SrCu2Sn2 in C2/m, +2% uniaxial strain along [001] | r²SCAN | lattice parameter a: 11.23 angstrom | lattice constant b: 4.297 angstrom | c lattice constant: 4.932 angstrom | mass per unit volume: 6.653 g cm⁻³ | mean nearest-neighbour (NN) spacing: 2.725 angstrom | smallest first-neighbour distance of strontium: 3.190 angstrom [lab value: SrCu2Sn2 (C2/m): a = 11.197, b = 4.322, c = 4.859 Å (single crystal, diffraction, on the paper's own axes)]
orthorhombic ordered ScP0.25As0.75 in Cmmm, +1.5% axial strain in the [010] direction | PET-OMat-S (machine-learned potential) | elastic strain energy: 2.398 meV/atom | tension-positive uniaxial stress: 2.477 GPa
cubic TiNi2Si in Fm-3m | r²SCAN | cell volume per atom: 11.8 Å3/atom
rhombohedral Tl2SnPbBr6 in R3 | PBEsol | m_e*: 0.56 m0
trigonal CdZn2Se3 in P3m1 | r²SCAN | lowest optical phonon frequency at Γ (imaginary shown as negative): 25.59 cm-1 | orientation-averaged phonon thermal conductivity at 300 K: 5.829 W/(m K) | 300 K lattice thermal conductivity (LTC) transverse to the c axis: 6.498 W/(m K) | κ_l,avg (300 K, no isotope scattering): 6.026 W/(m K)
hexagonal Ti6GeSi2 in P-62m | PBEsol | phonon contribution to the basal-plane electrical resistivity at 300 K: 92.74 μΩ·cm | phonon contribution to the c-axis resistivity at 300 K: 17.90 μΩ·cm | electron-phonon coupling constant λ: 0.282 | mean free path of electrons at 300 K: 5.963 nm
orthorhombic titanium disulfide (TiS2) in Pbca | r²SCAN (remark: without LO-TO splitting) | highest-frequency Γ mode without LO–TO splitting: 417 cm-1
orthorhombic barium indate (Ba2In2O5) in Ima2, -1.2% axial strain in the [100] direction | r²SCAN | distance from indium to the furthest atom in its first coordination sphere: 2.292 angstrom | strain averaged over the two transverse directions: 0.455 %